Computed values

With DFT-r2SCAN, we obtain for a two-dimensional structure of ZrSn3S8 (under an in-plane biaxial strain of -2.4%) a harmonic mean of the directional hole effective masses of 0.366 m0, a strain energy per atom of 14.43 meV/atom and a mean normal membrane stress (tension positive) of -2.529 N/m. Calculations on GeCTe4 [No. 9] with DFT-PBE yield a harmonic mean of the directional hole effective masses of 0.327 m0. Calculations on In6PAs5 [No. 6] with DFT-PBEsol yield a V/N of 27.6 Å^3/atom. Calculations on ordered HfSn0.5Si0.5O4 [No. 119] with HSE06@PBE yield a computed band gap of 5.14 eV. With DFT (LDA), we obtain for ordered AlSe0.75S0.25 [No. 156] a harmonic mean of the directional hole effective masses of 0.404 m0, a G_Hill of 19.13 GPa, an E_Hill of 48.23 GPa, a C11 of 100.2 GPa and a C12 of 27.15 GPa. Experimentally, BaSrTi2O6 (alloy, Pm-3m) has a smallest direct gap of 3.96 eV (film, optical transmittance). With rev-vdW-DF2, we obtain for BaSrTi2O6 [I4mm] a computed minimum direct energy gap of 1.806 eV. Calculations on Ti4C3N [No. 221] with DFT-r2SCAN (remark: doubtful: it includes the strain energy of another functional's geometry) yield an E_form of -1.30 eV atom⁻¹. Experimentally, CaSi2 (P-3m1) has a volume of 22.25 Å³/atom (diffraction). Calculations on 3R-CaSi2 [R-3m] (started as R-3m (form 1)) with DFT-r2SCAN yield a V/N of 22.4 Å^3/atom. With DFT (LDA), we obtain for Ba4HfZr3O12 [Im-3m] a CBM effective mass of 0.46 m0. With DFT-PBEsol, we obtain for SnGeSeTe [Pmm2] (+0.75% biaxial strain in the (001) plane) a distance from tellurium to the furthest atom in its first coordination sphere of 3.102 Å and an ε_zz (z normal to the (001) plane) of -0.557 %. With DFT-PBEsol, we obtain for KAsO2 [Pbcm] (-2% biaxial strain in the (100) plane) a distance from arsenic to the furthest atom in its first coordination sphere of 1.853 Å and an ε_zz (z normal to the (100) plane) of 0.909 %. With DFT (LDA), we obtain for Cd2PF [No. 166] (P = 5 GPa) a V/N of 14.9 Å^3/atom.